formula & symmetry & system & measured & functional & remark & result \\
\hline
orthorhombic AuAg$_{2}$Br$_{3}$ & Cmcm, orthorhombic & - & - & SevenNet-0 (machine-learned potential) & doubtful: it relaxed to a cell whose proportions differ from the given one's by over 8% & formation energy per atom -0.3 eV/atom \\
cubic LiBaScTeO$_{6}$ & F$\bar{4}$3m, cubic & - & - & r²SCAN & - & V/N 12 Å³/atom \\
rhombohedral SbAlSe$_{2}$Te & R3m, rhombohedral & - & - & PBE+D3(BJ) & doubtful: the gap is so narrow that the bands may be inverted & hole conductivity effective mass (directional harmonic mean) 0.230 m₀ \\
orthorhombic SnPN$_{3}$ & Amm2, orthorhombic & - & - & GGA-PBEsol & - & V/N 14 Å³/atom \\
In4PAs3 & I212121 & - & - & PW91 & doubtful: it includes the strain energy of another functional's geometry & formation energy per atom -0.2 eV/atom \\
tetragonal Pb$_{2}$TeSe & P4/mmm, tetragonal & - & - & rev-vdW-DF2 & - & V/N 32 Å³/atom \\
orthorhombic NaFeF$_{3}$ & Cmcm, orthorhombic & spins antiparallel between neighbouring (110) planes & NaFeF3 (Pnma): ordered moment = 4.246 μB (for Fe, 2 K, neutron powder diffraction) & PW91 & - & largest atomic spin magnetic moment 3.676 μ_B \\
triclinic YScIn$_{2}$N$_{4}$ & P1, triclinic & - & - & LDA & - & formation energy per atom -1.1 eV/atom \\
tetragonal Ba$_{2}$SrCaTi$_{4}$O$_{12}$ & I4/mmm, tetragonal & +2% biaxial strain parallel to (110) & - & PBE0 & - & calculated direct band gap 4.070 eV \\
triclinic Li$_{5}$Zr$_{2}$Co$_{3}$O$_{10}$ & P1, triclinic & - & - & r²SCAN & - & net magnetization 0.2 Bohr magnetons per atom \\
orthorhombic Mo$_{2}$RuN$_{3}$ & Cmc2$_{1}$, orthorhombic & - & - & MACE-MPA-0 (machine-learned potential) & without LO-TO splitting & maximum zone-center phonon frequency (no LO-TO splitting) 546 cm^-1 \\
orthorhombic HfTiSiGe & Pmma, orthorhombic & - & - & WC & - & DOS within ~0.4 eV of E$_{F}$ 0.557 states/eV per atom \\